Simulation summary

| formula | symmetry | system | functional | mean atomic volume [A^3/atom] | observed |
|---|---|---|---|---|---|
| orthorhombic AlGaAsSb | #24 | - | PET-OMAD-S (machine-learned potential) | 26 | - |
| rhombohedral SbInNi2O6 | #146 | +3% biaxial strain in the (0001) plane | SevenNet-l3i5 (machine-learned potential) | 12 | - |
| trigonal SnPb6AlZr10 | #162 | +1.5% uniaxial strain along [11-20] | MACE-MPA-0 (machine-learned potential) | 23 | - |
| AgNbS3 | R3c | +1.2% uniaxial strain along [1-100] | MACE-MPA-0+D3(BJ) (machine-learned potential) | 20 | - |
| tetragonal InCuO2 | #99 | - | PBE | 13 | InCuO2 (R-3m): volume 13.60 Å³/atom (diffraction) |
| TaMo3S6Se2 | Pm | -2% biaxial strain in the (001) plane | GFN1-xTB (tight binding) | 17 | - |
| trigonal Cu3VTi2 | #156 | at 4 GPa | PET-MAD-S 1.6 (machine-learned potential) | 13 | - |
| tetragonal Ti2SrBaO6 | #123 | P4/mmm order with 67% unlike pairs | PET-OMat-S+D3(BJ) (machine-learned potential) | 12 | - |
| orthorhombic SnTi3 | #63 | +1% biaxial strain in the (010) plane | MACE-MPA-0 (machine-learned potential) | 18 | - |
| tetragonal Ru2Si3 | #116 | -4.5% uniaxial strain along [001] | PET-MAD-S 1.6+D3(BJ) (machine-learned potential) | 13 | unstrained Ru2Si3 (P-4c2): volume 13.47 Å³/atom (diffraction) |
| cubic Al4P3N | #215 | - | PBE+D3 | 17 | - |
| FeCo2MnNi4 | P-4m2 | - | RPBE | 12 | - |